crystal & space group & functional & result & experiment \\
\hline
tetragonal IrTi & - & DFT-PBE & G 79.9 GPa; Young's modulus 215 GPa & - \\
Br$_{2}$Fe$_{4}$Se$_{3}$ & P4 & r2SCAN+rVV10 & formation energy per atom -0.40 eV atom⁻¹ & - \\
Cu3TaTe2Se2 & Cmm2 & r2SCAN+rVV10 & average volume per atom 23.9 Å^3/atom & - \\
LaO$_{4}$ScSr & C2/m & TASK & calculated difference between the minimum direct gap and the fundamental gap with the TASK functional 0.00 eV & - \\
β-beryllium oxide & - & r2SCAN0 & formation energy per atom -3.02 eV atom⁻¹ & BeO (wurtzite, P63mc): formation enthalpy -609.6 kJ/mol, or -3.159 eV/atom (298 K) \\
AsO$_{6}$Tl$_{2}$V & Pmc2$_{1}$ & DFT (r2SCAN) & formation energy per atom -1.66 eV atom⁻¹ & - \\
RbOH·2H2O & I4mm & r2SCAN+rVV10 & crystallographic density D$_{x}$ 2.71 g/cm3; energy above the lowest-energy combination of other phases 8 meV atom⁻¹; cohesive energy 3.59 eV atom⁻¹ & - \\
Fe2RuSi & F-43m & DFT (r2SCAN) & average volume per atom 12.0 Å^3/atom & - \\
Cu$_{2}$SiTe$_{3}$ & Imm2 & DFT (r2SCAN) & net spin moment 0.00 Bohr magnetons per atom & - \\
CsSnCl$_{3}$ (cesium tin chloride) & R$\bar{3}$c & DFT-PBE & net spin moment 0.00 Bohr magnetons per atom & - \\
VF$_{2}$ (vanadium(II) fluoride) & P312 & r2SCAN+rVV10 & average volume per atom 12.3 Å^3/atom & VF2 (P42/mnm): volume 12.44 Å³/atom (diffraction) \\
Rb$_{2}$WO$_{4}$ (rubidium tungstate) & Fd$\bar{3}$m & DFT-PBE & calculated bandgap energy 4.39 eV & - \\